Experiment gives NiSe2 (Pa-3) a volume of 17.65 Å³/atom (diffraction). According to r2SCAN+rVV10, NiSe2 [Pbca] has an atomic volume of 17.0 A^3/atom.
According to DFT-PBEsol, Cd₂Hg₄Se₃S₃ [#1] (+2% biaxial strain in the (010) plane) has an atomic volume of 27.4 A^3/atom.
In the lab, CO2 (Pa-3) shows a volume of 14.82 Å³/atom (150 K, diffraction). At the DFT (LDA) level, CO₂ (carbon dioxide) [#205] shows an atomic volume of 12.4 A^3/atom.
At the DFT-r2SCAN level, MnRhPtNi intermetallic [#47] (remark: doubtful) shows an atomic volume of 13.4 A^3/atom.